DFT results

crystal, space group, case, theory, remark, result, expt.
InCuC4N4, P-43m, -, r2SCAN meta-GGA, -, lowest optical phonon at the zone centre (negative if imaginary) 54.76 cm⁻¹; mean electronic relative permittivity 2.655; long-wavelength refractive index (mean over directions) 1.629; birefringence (extraordinary less ordinary index) 0.000, -
Cd4BeS5, I-4m2, -, CAM-B3LYP, -, volume 23 Å³ per atom, -
ordered In0.5Al0.5N, P3m1, uniaxial [0001] strain of +0.5%, LAK, -, calculated band gap 1.6 eV, "In0.5Al0.5N (alloy, wurtzite, P63mc): optical gap 2.56 eV (film, sputtered on sapphire, degenerate n-type 10^20-10^21 cm-3, Burstein-Moss shifted)"
ScCsO2, P6_3/mmc, in the CsLuO2 lattice, GGA-PBEsol, -, mean distance to the nearest neighbour 2.441 Å; mean distance from the Sc site to its 6 nearest neighbours 2.234 Å, -
In2Ag2MgLa, P-3m1, -, optB86b-vdW, -, density of states within about 0.2 eV of the Fermi level 0.602 states/eV per atom, -
Cu5AgPt2, I4/mmm, -, PET-OMAD-S (machine-learned potential), -, shear modulus (Hill average) 54.96 GPa; Young's modulus (Hill average) 148.7 GPa; elastic constant C11 249.4 GPa; elastic constant C12 104.5 GPa; elastic constant C13 154.4 GPa; elastic constant C33 192.5 GPa, -
Bi2TeSe2, C2/m, -, DFT-LDA, doubtful: it includes the strain energy of another functional's geometry, formation energy -0.3 eV per atom, "Bi2TeSe2 (R-3m): formation enthalpy -128 kJ/mol, or -0.265 eV/atom"
Bi3SbS3Te3, Pm, uniaxial [010] strain of -1.6%, r2SCAN+D3(BJ), -, lowest optical phonon at the zone centre (negative if imaginary) -31.12 cm⁻¹, -
In3AgAs2Te2, P-4m2, -, PET-OMat-S (machine-learned potential), -, volume 32 Å³ per atom, -
chalcopyrite copper gallium telluride, -, uniaxial [001] strain of +1.5%, HSE06 hybrid DFT, -, calculated band gap 1.3 eV, "unstrained CuGaTe2 (chalcopyrite, I-42d): band gap 1.23 eV"
SnInHf, Cmcm, -, HSE12s, -, volume 22 Å³ per atom, -
Al2CuRu, P6_3mc, -, MACE-MPA-0 (machine-learned potential), -, formation energy -0.3 eV per atom, -
PbSi5C4Ge2, P3m1, -, r2SCAN meta-GGA, -, lowest optical phonon at the zone centre (negative if imaginary) 47.20 cm⁻¹, -
PtNiGe2Si2, R-3m, -, r2SCAN meta-GGA, -, lowest optical phonon at the zone centre (negative if imaginary) 57.36 cm⁻¹, -
HfRb2F4Cl2, C2/m, -, r2SCAN+D3(BJ), doubtful: it includes the strain energy of another functional's geometry, formation energy -3.3 eV per atom, -
NbHf2As, P4/mmm, -, GGA-PBEsol, -, density of states within about 0.2 eV of the Fermi level 0.586 states/eV per atom; mean Fermi velocity 4.242 10⁵ m/s; shear modulus (Hill average) 76.23 GPa; Young's modulus (Hill average) 194.5 GPa; elastic constant C11 237.4 GPa; elastic constant C12 116.9 GPa, -
TiRh2Ge2, I4/mmm, "+3% biaxial strain in the (001) plane, other dimensions held", GGA-PBEsol, -, "density of states within about 0.2 eV of the Fermi level 0.688 states/eV per atom; energy relative to the unstrained cell 30.28 meV/atom; mean in-plane stress, positive in tension 9.535 GPa", -
NbS2 (niobium disulphide), R-3m, "-1.5% biaxial strain in (0001), no Poisson relaxation", rVV10, without LO-TO splitting, highest zone-center phonon 388 cm⁻¹, "unstrained NbS2 (3-layer polytype, R3m): highest zone-centre phonon 450 cm⁻¹ (Raman spectroscopy)"
W3GeSi2, P4/mmm, -, PET-MAD-S 1.6 (machine-learned potential), without LO-TO splitting, highest zone-center phonon 299 cm⁻¹, -
PtRhSi, F-43m, -, GGA-PBEsol, -, elastic constant C44 57.55 GPa; Poisson's ratio (Hill average) 0.338; longitudinal speed of sound in a polycrystal 5.330 km/s; transverse speed of sound in a polycrystal 2.635 km/s; elastic Debye temperature 359.9 K, -
A15 PtNb3, -, -, r2SCAN meta-GGA, -, density of states within about 0.2 eV of the Fermi level 1.264 states/eV per atom, -
GaAgMgSe3, Cm, -, r2SCAN meta-GGA, -, volume 25 Å³ per atom, -
Ag3AuTi2, P4mm, -, PET-OMat-S (machine-learned potential), -, elastic constant C11 128.5 GPa; elastic constant C12 136.4 GPa; elastic constant C13 87.58 GPa; elastic constant C33 203.1 GPa; elastic constant C44 62.98 GPa, -
BaTiV2O8, C2/m, -, GGA-PBEsol, without LO-TO splitting, highest zone-center phonon 952 cm⁻¹, -